Crystal  Space group  System  Theory  Mean atomic volume [Å³/atom]  lab value
Si2CGe  P3m1, trigonal  -3% biaxial strain in the (0001) plane  PET-OMAD-S (machine-learned potential)  14.6  -
Si4GeSn3  P2  +3% uniaxial strain along [010]  GFN1-xTB (tight binding)  25.0  -
4H-barium ruthenium trioxide  -  -1.5% biaxial strain in the (0001) plane  PET-OMAD-S (machine-learned potential)  13.0  unstrained BaRuO3 (R-3m): volume 13.78 Å³/atom (diffraction)
GeO2 (germanium oxide)  I4_1/amd, tetragonal  -  MACE-MPA-0 (machine-learned potential)  10.8  GeO2 (P42/mnm): volume 9.22 Å³/atom (diffraction)
TiC (titanium monocarbide)  P3m1, trigonal  -  GFN1-xTB (tight binding)  10.7  TiC (Fm-3m): volume 10.13 Å³/atom (diffraction)
NbMoSSe3  P3m1, trigonal  -  rVV10  21.4  -
Sn4S5Se3  P3m1, trigonal  -0.5% biaxial strain in the (0001) plane  PBE+D3(BJ)  23.6  -
AsPS3  C2/m, monoclinic  -  optB88-vdW  21.3  -
Zn3P2 (trizinc diphosphide)  Ia-3, cubic  -  PET-MAD-S 1.6+D3(BJ) (machine-learned potential)  17.9  Zn3P2 (P42/nmc): volume 18.59 Å³/atom (diffraction)
SiO2  P6222  -  DFT-PBE  14.0  volume 13.23 Å³/atom (diffraction)
PbGeO2  Cm  -  rev-vdW-DF2  17.6  -
Y5InN6  C2/m, monoclinic  -  PET-MAD-S 1.6 (machine-learned potential)  14.4  -